DFT results

We ran rev-vdW-DF2 on LiSbO₂ in P4mm (+0.8% [110] uniaxial strain) (remark: without LO-TO splitting) and found that its highest phonon wavenumber at q = 0 (without LO–TO splitting) is 518 cm-1.

When MnAl₃N in P4/mmm is calculated with SevenNet-l3i5 (machine-learned potential) (remark: doubtful: it relaxed to a cell whose proportions differ from the given one's by over 8%; without LO-TO splitting), the highest phonon wavenumber at q = 0 (without LO–TO splitting) is 430 cm-1.

We ran PET-OMat-S (machine-learned potential) on CoPtSi₄ in R3̄m (remark: without LO-TO splitting) and found that its highest phonon wavenumber at q = 0 (without LO–TO splitting) is 388 cm-1.

We ran PBE on Cu₂NiO₃ in P4₂/mmc (remark: without LO-TO splitting) and found that its highest phonon wavenumber at q = 0 (without LO–TO splitting) is 580 cm-1.

When AgIn₄ in Ccce is calculated with MACE-MPA-0 (machine-learned potential) (remark: without LO-TO splitting), the highest phonon wavenumber at q = 0 (without LO–TO splitting) is 134 cm-1.

In the lab, unstrained InSe (P-6m2) shows a highest zone-centre phonon of 226 cm⁻¹ (Raman scattering). We ran PBE+D3(BJ) on epsilon-InSe in P-6m2 (+1.5% biaxial strain in the (0001) plane) (remark: without LO-TO splitting) and found that its highest phonon wavenumber at q = 0 (without LO–TO splitting) is 219 cm-1.

In the lab, BN (F-43m) shows a highest zone-centre phonon of 1054 cm⁻¹. We ran AM05 on BN in F-43m (remark: without LO-TO splitting) and found that its highest phonon wavenumber at q = 0 (without LO–TO splitting) is 1081 cm-1.

When ThCN in C2/m ((100) in-plane biaxial strain of -1%) is calculated with PBEsol (remark: without LO-TO splitting), the highest phonon wavenumber at q = 0 (without LO–TO splitting) is 1841 cm-1.

We ran MACE-MPA-0 (machine-learned potential) on WVN₂ in P4/mmm (remark: without LO-TO splitting) and found that its highest phonon wavenumber at q = 0 (without LO–TO splitting) is 387 cm-1.

We ran AM05 on rocksalt SnSe in Fm3̄m (remark: without LO-TO splitting) and found that its highest phonon wavenumber at q = 0 (without LO–TO splitting) is 35 cm-1.

We ran LDA on ScInN₂ in P4/mmm (-1% [110] uniaxial strain) (remark: without LO-TO splitting) and found that its highest phonon wavenumber at q = 0 (without LO–TO splitting) is 522 cm-1.

We ran MACE-MPA-0 (machine-learned potential) on PtPd₂NiSi₄ in Pm (remark: without LO-TO splitting) and found that its highest phonon wavenumber at q = 0 (without LO–TO splitting) is 374 cm-1.

We ran SevenNet-0 (machine-learned potential) on ScAlN₂ in P4/mmm (remark: without LO-TO splitting) and found that its highest phonon wavenumber at q = 0 (without LO–TO splitting) is 647 cm-1.

We ran MACE-MPA-0 (machine-learned potential) on BaPbZr₂O₆ in Pmm2 (remark: without LO-TO splitting) and found that its highest phonon wavenumber at q = 0 (without LO–TO splitting) is 690 cm-1.

When CaHfLi₂Sn₄ in P4/mmm is calculated with rev-vdW-DF2 (remark: without LO-TO splitting), the highest phonon wavenumber at q = 0 (without LO–TO splitting) is 285 cm-1.

When Cs₂SnClI₅ in I4mm (under an applied pressure of 2 GPa) is calculated with PBE (remark: doubtful: the k-mesh, or the interpolation on it, may be too coarse; without LO-TO splitting), the highest phonon wavenumber at q = 0 (without LO–TO splitting) is 248 cm-1.

When MgZnTe₂ in P3m1 is calculated with PBE (remark: without LO-TO splitting), the highest phonon wavenumber at q = 0 (without LO–TO splitting) is 251 cm-1.

When LiGe₂N₃ in Cmc2₁ (in the unit cell of LiSi₂N₃) is calculated with PBEsol (remark: without LO-TO splitting), the highest phonon wavenumber at q = 0 (without LO–TO splitting) is 927 cm-1.

In the lab, ScPb2TaO6 (Fm-3m) shows a highest zone-centre phonon of 830 cm⁻¹ (Raman scattering). We ran PBEsol on ScPb2TaO6 in Amm2 (remark: without LO-TO splitting) and found that its highest phonon wavenumber at q = 0 (without LO–TO splitting) is 745 cm-1.

We ran SevenNet-l3i5 (machine-learned potential) on W₃SeO₁₂ in Pmm2 (remark: without LO-TO splitting) and found that its highest phonon wavenumber at q = 0 (without LO–TO splitting) is 1023 cm-1.

When BiScO₃ in P4mm (under an applied pressure of 5 GPa) is calculated with PBEsol (remark: without LO-TO splitting), the highest phonon wavenumber at q = 0 (without LO–TO splitting) is 648 cm-1.

When damiaoite (PtIn₂) is calculated with r2SCAN (remark: without LO-TO splitting), the highest phonon wavenumber at q = 0 (without LO–TO splitting) is 137 cm-1.

We ran PBEsol on CsICl₂ in R3̄m ([0001]–[11̄00] shear strain: +1.5%) (remark: without LO-TO splitting) and found that its highest phonon wavenumber at q = 0 (without LO–TO splitting) is 264 cm-1.

When CuAsBr₄ in C2/m is calculated with PBE+D3(BJ) (remark: without LO-TO splitting), the highest phonon wavenumber at q = 0 (without LO–TO splitting) is 222 cm-1.